Calculated properties

Within HSE06, PtCaP (P-6m2, No. 187) (remark: doubtful: it includes the strain energy of another functional's geometry) is found to have an energy of formation of -1.22 eV per atom. YAu2In (Fm-3m) (on the lattice of ZrAu2In) was studied in vdW-DF2, where its density of states within about 0.2 eV of the Fermi level equals 0.459 states/eV per atom. Within r2SCAN, GaAlZn4Sr2Ge2 (Amm2, No. 38) is found to have a density of states within about 0.2 eV of the Fermi level of 0.225 states/eV per atom. Within MS0, Cu3Ba2P (Pmm2, No. 25) (on the lattice of Ba2Pd3P) is found to have a density of states within about 0.2 eV of the Fermi level of 0.415 states/eV per atom. Within TASK, GaZn2PN4 (I-4, No. 82) is found to have a mean electron mass of 0.31 electron masses. Within AM05, Ti5Ru (P4/mmm) is found to have a calculated band gap of 0.00 eV. Within HSE06, Ga3InSb3As (Pmm2, No. 25) is found to have a calculated band gap of 0.21 eV. Within PBEsol, delafossite CuGaO2 (R-3m) (+0.5% biaxial strain in the (10-10) plane) is found to have a lowest optical phonon at the zone centre (negative if imaginary) of 130.4 cm⁻¹. Ga2Rh3Y (P6/mmm, No. 191) was studied in PBEsol (remark: doubtful), where its density of states within about 0.2 eV of the Fermi level equals 0.596 states/eV per atom. Ti2Hf2Se3S5 (P1, No. 1) was studied in HISS, where its calculated band gap equals 1.15 eV. MoRu4Nb3 (P4/mmm, No. 123) (on the lattice of Nb3W4Mo) was studied in HSE06, where its calculated band gap equals 0.00 eV. Mo4Rh3Pt (Cmm2) was studied in PBEsol, where its volume equals 14.4 Å³ per atom. AlAg2CaS4 (I-42m, No. 121) was studied in SevenNet-0 (machine-learned potential), where its energy of formation equals -0.84 eV per atom. cesium lead tribromide (CsPbBr3) (R-3c, No. 167) (+3% biaxial strain in the (0001) plane) was studied in ωB97X, where its volume equals 42.3 Å³ per atom. Measurements on unstrained CsPbBr3 (Pnma) find a volume of 39.83 Å³/atom (diffraction). Within r2SCAN, Hf2SnAs3 (P-4m2) (on the lattice of Hf2GeAs3) is found to have a resistivity from phonons at 300 K (in the basal plane) of 17.77 μΩ cm, a resistivity from phonons at 300 K (along c) of 112.9 μΩ cm, an electron-phonon coupling constant λ of 0.475 and an electrons' mean free path at 300 K of 9.732 nm. Be2Mg2SeTe3 (R3m) was studied in PBEsol, where its hole mass (harmonic mean over directions) equals 0.430 m_e, its shear modulus (Hill average) equals 18.66 GPa, its Young's modulus (Hill average) equals 49.61 GPa, its elastic constant C11 equals 79.33 GPa and its elastic constant C12 equals 30.67 GPa. Within rVV10, AlW4C2As (P-6m2, No. 187) (remark: doubtful: it includes the strain energy of another functional's geometry) is found to have an energy of formation of 0.22 eV per atom. Within r2SCAN+SOC, Bi2Pd4Zr3As2 (I-42m, No. 121) is found to have a mean electron mass of 0.27 electron masses. Ni2MnMgC (P4/mmm, No. 123) was studied in PBEsol+SOC (remark: not the ground state), where its net moment equals 0.27 μB per atom. Within r2SCAN, HfZrO4 (P-4m2) is found to have a calculated band gap of 4.84 eV. Within r2SCAN+D3(BJ), Cd4SSe3 (R3m) (+2% biaxial strain in the (0001) plane) is found to have an energy relative to the unstrained cell of 5.986 meV/atom and a mean in-plane stress, positive in tension of 1.729 GPa. GaB4As4Sb (Imm2, No. 44) (on the lattice of GaB4P4Sb) was studied in r2SCAN, where its mean distance to the nearest neighbour equals 2.072 Å and its mean distance from the As site to its first shell of neighbours equals 2.038 Å. Within PBEsol+DMFT, ScRh2Ag (P4/mmm) is found to have a largest lasting moment of a d shell in the paramagnet of 0.178 μB, a largest instantaneous moment of a d shell of 1.192 μB and a mass enhancement of the quasiparticles of 1.237. Within PBEsol, SnPt4Ti4Si3 (I-42m, No. 121) (remark: without LO-TO splitting) is found to have a top optical phonon of 358 cm⁻¹. Within r2SCAN, VCa3O4 (P2/c, No. 13) is found to have a volume of 12.6 Å³ per atom. Within HSE06, SnIn (P4/mmm, No. 123) (-1% uniaxial strain along [100]) is found to have a calculated band gap of 0.00 eV. In the lab, unstrained SnIn (phase not stated) shows a band gap of 0 eV (a metal, no gap). TlZnCsF4 (I4mm, No. 107) was studied in evGW0@r2SCAN, where its calculated band gap equals 7.19 eV. Ga3Ir2 (P-3m1, No. 164) was studied in BEEF-vdW (remark: without LO-TO splitting), where its top optical phonon equals 227 cm⁻¹. Rb2HgF5 (P4/mmm) was studied in r2SCAN, where its energy of formation equals -2.13 eV per atom. GaSr2PO6 (Fm-3m, No. 225) was studied in AM05, where its calculated band gap equals 1.08 eV. SnCd3S3Te (R3m, No. 160) was studied in PBEsol (remark: without LO-TO splitting), where its top optical phonon equals 267 cm⁻¹. Within PET-OMat-S (machine-learned potential), Ga2In2N3Sb (R3m, No. 160) is found to have a volume of 17.7 Å³ per atom.